Task: estimate the DFT-PBE result for hexagonal MnSb (+1% biaxial strain parallel to (0001)).
Answer: cell length a 4.134 Å, lattice parameter c 5.569 Å, mass density 7.121 g cm⁻³, mean nearest-neighbour distance 2.763 Å, minimum first-shell coordination distance d_min of Mn 2.763 Å and d_max from Mn to its first coordination shell 2.784 Å
Measurements on unstrained MnSb (P63/mmc) find a = 4.157, c = 5.765 Å (diffraction). Measurements on unstrained MnSb (hexagonal, P63/mmc) find a density of 6.71 g/cm³.

Task: estimate the SevenNet-0 (machine-learned potential) result for Re2MoO9 [Cmmm].
Answer: frequency of the lowest Γ-point optical mode (negative values denote imaginary frequencies) -53.69 cm^-1

Q: What does DFT-PBEsol give for KLiZnS2 [I-4m2]?
A: The calculated energy gap is 2.5 eV.

Q: What does MACE-MPA-0 (machine-learned potential) give for rhombohedral Co3 Rh1 Si4 [R3]?
A: The cell volume per atom is 11 Å3/atom.

Q: What does DFT-PBEsol give for orthorhombic K2 Li1 S4 V1 [Fddd] (+1% biaxial strain parallel to (001))?
A: The calculated Eg^dir is 1.507 eV.

Task: estimate the optB88-vdW result for orthorhombic N3 Nb2 Ta1 [Immm].
Answer: formation enthalpy -1.2 eV per atom

Q: What does DFT-r2SCAN give for Pb2HfNbO6 [P4/mmm] (remark: doubtful: it includes the strain energy of another functional's geometry)?
A: The formation enthalpy is -2.5 eV per atom.

Q: What does PET-MAD-S 1.6 (machine-learned potential) give for PbSO3 [P21/m] (+0.75% biaxial strain in the (010) plane)?
A: The elastic strain energy is 0.562 meV per atom and the average in-plane stress (tensile positive) is 0.773 GPa.